DFT results

crystal & space group & system & method & atomic volume [Å3/atom] & expt. \\
\hline
Ga2In2S3Se & #156 & - & PBE+D3(BJ) & 25 & - \\
rutile NbO2 & #136 & - & PET-OMat-S (machine-learned potential) & 12 & NbO2 (I41/a): volume 11.72 Å³/atom (diffraction) \\
Co2CrFe3O8 & R-3m & -0.75% biaxial strain in the (0001) plane & DFT (PBE) & 10 & - \\
Ga4N3P & #215 & - & optB88-vdW & 14 & - \\
clausthalite (PbSe) & - & at 1 GPa & DFT (PBEsol) & 28 & PbSe (Fm-3m) at ambient pressure: volume 28.67 Å³/atom (298 K, diffraction) \\
SiSn & #44 & +1.2% biaxial strain in the (001) plane & GFN1-xTB (tight binding) & 27 & - \\
InS & Fm-3m & at 1 GPa & DFT (PBEsol) & 21 & InS (Pnnm) at ambient pressure: volume 23.29 Å³/atom (diffraction) \\
Tl2TeCl6 & #225 & -0.75% biaxial strain in the (001) plane & DFT-LDA & 25 & unstrained Tl2TeCl6 (Fm-3m): volume 28.68 Å³/atom (diffraction) \\